Simulation summary

CaIn$_{2}$O$_{4}$ (space group P2$_{1}$/m); HSE06; theoretical bandgap energy 3.53 eV; vs experiment: CaIn2O4 (orthorhombic, Pnma): band gap 3.88 eV (powder, diffuse reflectance)
FH$_{2}$RbSr (space group P4/mmm), fixed RbCaH$_{2}$F cell; r2SCAN+D3(BJ); theoretical bandgap energy 2.77 eV
LiICl2 (space group P63/mmc); r²SCAN; theoretical bandgap energy 1.07 eV
AlB$_{5}$N$_{6}$ (space group P3m1), (0001) biaxial strain, ε = +1.5%; DD-RSH-CAM; theoretical bandgap energy 5.93 eV